{"compound": "gallium aluminum nitride (GaAl2N3)", "space_group": "Immm, no. 71", "method": "LDA", "calculated minimum vertical band gap [eV]": 2.819, "expt.": "GaAl2N3 (alloy, P63mc): band gap = 4.87 eV (film, optical transmittance and reflectance)"}
{"compound": "ordered In0.75Al0.25P", "space_group": "Pm, no. 6", "method": "HSE06", "calculated minimum vertical band gap [eV]": 1.944, "expt.": "In0.75Al0.25P (alloy, P63mc): band gap = 2.05 eV (nanostructure, 300 K, cathodoluminescence)"}
{"compound": "Ga3AlP4", "space_group": "Cm", "method": "HSE06", "calculated minimum vertical band gap [eV]": 1.627}
{"compound": "LiCd2GaS4", "space_group": "I-42m", "system": "-3% biaxial strain in the (001) plane", "method": "HSE03", "calculated minimum vertical band gap [eV]": 2.796, "E(ε) − E(0) [meV per atom]": 6.739, "direction-averaged in-plane stress σ_ip (positive for tension) [GPa]": -1.620}
{"compound": "15R-SZn", "system": "+4.5% (0001) biaxial strain", "method": "HSE06", "remark": "doubtful: a label or description may not fit the structure that was computed", "calculated minimum vertical band gap [eV]": 3.003, "expt.": "unstrained SZn (sphalerite, F-43m): band gap = 3.7 eV (0 K)"}
{"compound": "ordered Ga0.5Al0.5BN2", "space_group": "Pm, no. 6", "method": "LDA", "calculated minimum vertical band gap [eV]": 4.012}
{"compound": "orthorhombic Bi2O5Si", "space_group": "Cmc2_1, no. 36", "system": "-3% [100] uniaxial strain", "method": "PBEsol", "calculated minimum vertical band gap [eV]": 2.557}
{"compound": "GaAl2P3", "space_group": "P3m1", "system": "-0.8% uniaxial strain along [0001]", "method": "AM05", "calculated minimum vertical band gap [eV]": 2.001}
{"compound": "Mg3Zn3S2Te4", "space_group": "P3m1", "method": "HSE06", "calculated minimum vertical band gap [eV]": 1.481, "m_h* (harmonic average over directions) [m0]": 0.365}
{"compound": "AuBr3", "space_group": "P-1", "method": "DD-RSH-CAM", "calculated minimum vertical band gap [eV]": 2.291}
{"compound": "LaNaOTe", "space_group": "P4/nmm, no. 129", "method": "r²SCAN+D3(BJ)-ATM", "calculated minimum vertical band gap [eV]": 2.944}
{"compound": "corundum-type Ga2O3", "system": "-1.2% (10-10) biaxial strain", "method": "r²SCAN+D3(BJ)-ATM", "calculated minimum vertical band gap [eV]": 3.936, "expt.": "unstrained Ga2O3 (α (corundum), R-3c): smallest direct gap = 5.3 eV"}